DFT results

crystal, symmetry, system, theory, remark, total magnetic moment per atom [μB/atom], measured
half-Heusler VFeSb, -, on the lattice of NbFeSb, WC, -, 0.0, -
FeCo₂Pd, "P4mm, No. 99", "+3.6% biaxial strain in the (110) plane, other dimensions held", PW91, -, 1.7, -
Fe₃PdN, "Pm-3m, No. 221", -, revTPSS, -, 1.7, -
RhCo, "R-3m, No. 166", at 4.5 GPa, DFT-LDA, -, 0.6, -
Na₃Cr₂SbO₆, "C2/m, No. 12", -, DFT (r2SCAN), -, 0.0, -
Mn3SnN, R-3m, at 16 GPa, DFT (PBE), -, 0.0, "Mn3SnN (perovskite, Pm-3m) at ambient pressure: saturation moment per atom = 0.396 μB (ferromagnetic, per Mn atom)"
Ag₂CoSn, "Pmm2, No. 25", -, DFT (PBE), -, 0.4, -
W3MoFe8, P3m1, -, DFT (PBE), doubtful, 0.4, -
MnFeF₄, -, 2D slab, DFT (PBEsol), -, 1.5, -
Mn₂AsCl, "P3m1, No. 156", -, AM05, not the ground state, 2.3, -
SmOCl, P4/nmm, -0.8% biaxial strain in the (110) plane, hybrid DFT (HSE06), -, 1.7, -
Mn₄Ni₃Pd, "Im-3m, No. 229", -, DFT-LDA, -, 0.0, -
CuZr, "Pm-3m, No. 221", +3% biaxial strain in the (111) plane, rSCAN, -, 0.0, -
ScNbFe₄, "P-6m2, No. 187", at 7.5 GPa, DFT (r2SCAN), -, 1.2, "Sc0.5Nb0.5Fe2 (alloy, P63/mmc) at ambient pressure: saturation moment per atom = 0.1433 μB (4 K, magnetometry)"
Re2O4Cl5, P1, +0.75% biaxial strain in the (001) plane, DFT (PBEsol), -, 0.1, -
MnSiN₂, "Cm, No. 8", -3% uniaxial strain along [001], DFT (PBEsol), -, 0.0, -
CrNiAs₂Se₆, "C2, No. 5", at 4 GPa, DFT (PBE), -, 0.2, -
half-Heusler IrMnSb, F-43m, +1.2% uniaxial strain along [001], DFT (PBEsol), -, 1.0, "unstrained IrMnSb (C1_b half-Heusler, F-43m): saturation moment per atom = 1.27 μB"
Mn₂Ga₂Ge, "P-4c2, No. 116", -, DFT (PBE), -, 0.8, -
Mn₂FePdNi₁₂, "Pmmm, No. 47", -, PW91, -, 1.0, -
Ge₂V₂Te₅, "P-3m1, No. 164", -, DFT (PBE), -, 0.5, -
kappa-Fe3AlC, Pm-3m, -, DFT (PBE), -, 0.6, -
Lu₃Co₂Si₃, "Cmcm, No. 63", -, DFT (PBE), -, 0.0, -
Ca₂Ti₂MnO₈, "C2/m, No. 12", "+2% biaxial strain in the (001) plane, other dimensions held", DFT (r2SCAN), -, 0.2, -
cubic perovskite BaRuO₃, -, at 8 GPa, DFT (PBE), -, 0.2, "BaRuO3 (3C cubic perovskite, Pm-3m) at ambient pressure: saturation moment per atom = 0.16 μB"
LuCrO3, Pnma, at 3 GPa, DFT (r2SCAN), not the ground state, 0.6, -
MgNiFe₄O₈, "R3m, No. 160", -, DFT (PBEsol), not the ground state; doubtful: the cell isn't fully relaxed, 0.6, "MgNiFe4O8 (alloy, Fd-3m): saturation moment per atom = 0.2132 μB (nanostructure, 5 K, SQUID saturation magnetization)"
B1 CrN, -, -, AM05, not the ground state, 0.8, -
MoFeCo2P2, P-62m, -, DFT (r2SCAN), -, 0.6, -
Co4InP, P-6m2, -, DFT (PBE), -, 0.5, -
Mn2AuAl, Pmmm, +1.5% biaxial strain in the (001) plane, DFT (PBE), -, 1.6, -
Sr₂FeCuO₆, "Fm-3m, No. 225", -, PBE+U, -, 0.4, -